Simulation summary

At the GGA-PBEsol level, MgCd2ZnO4 in Amm2 (remark: without LO-TO splitting) shows a top optical phonon of 514 cm⁻¹.
According to PET-MAD-S 1.6 (machine-learned potential), tetragonal YCuZnAl₂ in I4mm (remark: without LO-TO splitting) has a top optical phonon of 321 cm⁻¹.
At the r²SCAN+D3(BJ) level, cubic Ca₃AsBr₃ in Pm3̄m (remark: without LO-TO splitting) shows a top optical phonon of 204 cm⁻¹.
At the GGA-PBEsol level, tetragonal MgGa₂Se₄ in P4̄2m (remark: without LO-TO splitting) shows a top optical phonon of 298 cm⁻¹.
At the r²SCAN+D3(BJ) level, MgSnO2 in I4mm (-0.5% biaxial strain in the (100) plane) (remark: without LO-TO splitting) shows a top optical phonon of 593 cm⁻¹.
At the r²SCAN+D3(BJ)-ATM level, shcherbinaite (V₂O₅) (remark: without LO-TO splitting) shows a top optical phonon of 1048 cm⁻¹. When it is measured, the highest zone-centre phonon is 992 cm⁻¹ (Raman spectroscopy).
According to GGA-PBEsol, tetragonal Sc₂HfGa in P4/mmm (remark: without LO-TO splitting) has a top optical phonon of 209 cm⁻¹.
At the GGA-PBEsol level, monoclinic ordered SrTe₀.₆S₀.₂Se₀.₂ in Cm (remark: without LO-TO splitting) shows a top optical phonon of 186 cm⁻¹.
At the r²SCAN level, AlSc3GaN5 in R3m (remark: without LO-TO splitting) shows a top optical phonon of 722 cm⁻¹.
At the r²SCAN+D3(BJ) level, tetragonal GaSbSe₄ in P4̄2c (remark: without LO-TO splitting) shows a top optical phonon of 291 cm⁻¹.
At the SevenNet-0 (machine-learned potential) level, tetragonal Pt₄Pd₃In in I4/mmm (at the lattice parameters of Pt₄Pd₃Al) (remark: without LO-TO splitting) shows a top optical phonon of 171 cm⁻¹.
According to r²SCAN, orthorhombic Ga₃PAsN in Imm2 (remark: without LO-TO splitting) has a top optical phonon of 471 cm⁻¹.
According to PET-OMat-S (machine-learned potential), orthorhombic Ca₂RhCuGa in Imm2 (P = 2 GPa) (remark: without LO-TO splitting) has a top optical phonon of 227 cm⁻¹.
According to PET-OMat-S (machine-learned potential), trigonal Sc₂C in P3̄m1 (+0.5% biaxial strain parallel to (0001)) (remark: without LO-TO splitting) has a top optical phonon of 444 cm⁻¹.
At the HSE level, monoclinic CaSnC₄N₄S₄ in C2 (remark: without LO-TO splitting) shows a top optical phonon of 2201 cm⁻¹.
According to GGA-PBEsol, monoclinic BeIn₂SnAs₂P₂ in C2 (P = 1 GPa) (remark: without LO-TO splitting) has a top optical phonon of 556 cm⁻¹.
According to GGA-PBEsol, cubic Cu₃Si in Pm3̄m (at the lattice parameters of Cu₃Ge) (remark: without LO-TO splitting) has a top optical phonon of 241 cm⁻¹.
According to PET-OMat-S (machine-learned potential), In3GaP3Sb in R3m (+3% uniaxial strain along [1-100]) (remark: without LO-TO splitting) has a top optical phonon of 329 cm⁻¹.
At the GGA-PBEsol level, tetragonal LaRu₂SiAs in I4mm (under biaxial strain of +1% in the (001) plane, other dimensions fixed) (remark: without LO-TO splitting) shows a top optical phonon of 366 cm⁻¹.
According to SevenNet-0 (machine-learned potential), trigonal HfTa₃Ga₂N₂ in P3m1 (remark: doubtful: it relaxed to a cell whose proportions differ from the given one's by over 8%; without LO-TO splitting) has a top optical phonon of 477 cm⁻¹.
At the r²SCAN level, MgZnTe2 in Pmn21 (remark: without LO-TO splitting) shows a top optical phonon of 269 cm⁻¹.
According to GGA-PBEsol, orthorhombic Al₂Ga₂P₂BiSb in Pmm2 (remark: without LO-TO splitting) has a top optical phonon of 389 cm⁻¹.
At the PET-OMat-S (machine-learned potential) level, rhombohedral ordered Hg₀.₅Zn₀.₅Se₀.₅Te₀.₅ in R3m (remark: without LO-TO splitting) shows a top optical phonon of 162 cm⁻¹.
At the r²SCAN level, rhombohedral Cu₃S₂ in R32 (remark: without LO-TO splitting) shows a top optical phonon of 306 cm⁻¹.
At the GGA-PBEsol level, Cs2NaCdF6 in Fm-3m (+1.2% biaxial strain in the (001) plane) (remark: without LO-TO splitting) shows a top optical phonon of 394 cm⁻¹.
According to PET-OMAD-S (machine-learned potential), trigonal ordered Cd₀.₇₅Zn₀.₂₅S₀.₇₅Te₀.₂₅ in P3m1 (remark: without LO-TO splitting) has a top optical phonon of 316 cm⁻¹.
At the MACE-MPA-0 (machine-learned potential) level, monoclinic Nb₄CN₃ in P2/m (remark: without LO-TO splitting) shows a top optical phonon of 587 cm⁻¹.
At the r²SCAN level, orthorhombic YGaAl₂N₄ in Pmm2 (+3.6% axial strain along [010] at fixed cross-section) (remark: without LO-TO splitting) shows a top optical phonon of 695 cm⁻¹.
According to GGA-PBEsol, tetragonal La₂FeAlO₆ in I4/m (remark: not the ground state; without LO-TO splitting) has a top optical phonon of 717 cm⁻¹.
At the GGA-PBEsol level, monoclinic WAs₂ in C2/m (-1.2% biaxial strain parallel to (010)) (remark: without LO-TO splitting) shows a top optical phonon of 309 cm⁻¹.
At the PET-MAD-S 1.6 (machine-learned potential) level, orthorhombic ordered Hg₀.₈Zn₀.₂S₀.₈Te₀.₂ in Imm2 (at the lattice parameters of Cd₄ZnS₄Te) (remark: without LO-TO splitting) shows a top optical phonon of 282 cm⁻¹.
At the r²SCAN level, LaTi2Si2C in P4/mmm (remark: without LO-TO splitting) shows a top optical phonon of 583 cm⁻¹.